Calculated properties

With DFT (PBEsol), we obtain for Sr4AlGa3Si4H4 [P3m1] a ΔEf of -0.47 eV per atom. Calculations on Co4GaBi [P-6m2, #187] with DFT (PBE) yield a ΔEf of 0.29 eV per atom. Calculations on LaAlSe3 [I-4m2, #119] with PET-OMat-S+D3(BJ) (machine-learned potential) yield a ΔEf of -1.27 eV per atom. Calculations on GaB3P4 [P-43m] with PBE+D3(BJ) yield a ΔEf of -0.21 eV per atom. With r2SCAN meta-GGA, we obtain for PbHg2SeTe2 [Imm2, #44] a ΔEf of -0.23 eV per atom. Calculations on PdNiSi4 [R-3m, #166] with DFT (PBEsol) yield a ΔEf of -0.35 eV per atom. In experiments on PdSn4 (Ccce), the formation enthalpy is -135 kJ/mol. With DFT (PBE), we obtain for PdSn4 [Ccce, #68] (remark: doubtful: it includes the strain energy of another functional's geometry) a ΔEf of -0.11 eV per atom. With optB86b-vdW, we obtain for Ti3TaCo12 [R-3m, #166] (remark: doubtful: it includes the strain energy of another functional's geometry) a ΔEf of -0.27 eV per atom. Calculations on ordered In0.5Al0.25Ga0.25As0.75Sb0.25 [Amm2, #38] (Amm2 atomic arrangement with 50% mixed pairs) with DFT (PBEsol) yield a ΔEf of -0.21 eV per atom. With DFT (PBE), we obtain for Zr2Nb2WRe [C2/m, #12] a ΔEf of -0.18 eV per atom. With SevenNet-l3i5 (machine-learned potential), we obtain for AlBN2 [Pmm2, #25] (remark: doubtful: it includes the strain energy of another functional's geometry) a ΔEf of -0.84 eV per atom. With DFT-LDA, we obtain for SrPd2Ge2 [I4/mmm] a ΔEf of -0.76 eV per atom. Calculations on Hf2CrN3 [C2/c] with r2SCAN meta-GGA (remark: doubtful: it includes the strain energy of another functional's geometry) yield a ΔEf of -1.56 eV per atom. With rSCAN, we obtain for ordered BaZr0.5Ti0.5O3 [Fm-3m, #225] (remark: doubtful: it includes the strain energy of another functional's geometry) a ΔEf of -3.56 eV per atom. Calculations on Sc2GeSiO7 [C2/m, #12] (C2/m atomic arrangement with 100% mixed pairs) with SevenNet-0+D3(BJ) (machine-learned potential) yield a ΔEf of -2.95 eV per atom. With DFT (PBEsol), we obtain for RuMoCN [P-6m2, #187] a ΔEf of 0.16 eV per atom. With DFT (PBE), we obtain for ordered HfGe0.5Si0.5O4 [R3m, #160] a ΔEf of -2.79 eV per atom. With DFT-LDA, we obtain for SiCO4 [P6_3mc, #186] (remark: doubtful: it includes the strain energy of another functional's geometry) a ΔEf of -2.00 eV per atom. Calculations on PrFe3Ge2 [P6/mmm, #191] with DFT (PBE) yield a ΔEf of -0.28 eV per atom. Calculations on HfSnS4 [Imma, #74] with PBE+rVV10L (remark: doubtful: it includes the strain energy of another functional's geometry) yield a ΔEf of -1.00 eV per atom. Calculations on Nb3W3Co6Ag [Cm, #8] with DFT (PBEsol) yield a ΔEf of 0.01 eV per atom. With DFT (PBE), we obtain for ordered Sn0.2Ge0.8S0.4Se0.6 [R3m, #160] a ΔEf of -0.29 eV per atom. With PET-OMat-S (machine-learned potential), we obtain for RuCo3GeSi3 [R3, #146] a ΔEf of -0.49 eV per atom. Calculations on LiCuH2 [R-3m, #166] (R-3m before relaxation) with DFT-LDA (remark: doubtful: it includes the strain energy of another functional's geometry) yield a ΔEf of -0.17 eV per atom. With SevenNet-0 (machine-learned potential), we obtain for AuScTi2O6 [Pmm2, #25] a ΔEf of -2.46 eV per atom. Calculations on KYHf2O6 [P4/mmm, #123] with revTPSS (remark: doubtful: it includes the strain energy of another functional's geometry) yield a ΔEf of -3.21 eV per atom. Calculations on ScInGa2O6 [P-3m1, #164] with DFT-LDA (remark: doubtful: it includes the strain energy of another functional's geometry) yield a ΔEf of -2.53 eV per atom. With vdW-DF-cx, we obtain for Fe2Pt3Ni3 [P-4m2, #115] a ΔEf of -0.15 eV per atom. As measured, TiO2 (rutile, P42/mnm) has a formation enthalpy of -944 kJ/mol (298 K). Calculations on TiO2 [P4_2/nmc, #137] with DFT (PBE) yield a ΔEf of -2.89 eV per atom. With MACE-MPA-0 (machine-learned potential), we obtain for LiIn [Fd-3m, #227] a ΔEf of -0.27 eV per atom. With DFT (PBE), we obtain for Pb2Si4C3Ge3 [P3m1, #156] (remark: doubtful: it includes the strain energy of another functional's geometry) a ΔEf of 0.56 eV per atom. Calculations on SnSi5C6 [P3m1, #156] with DFT (PBEsol) yield a ΔEf of -0.01 eV per atom.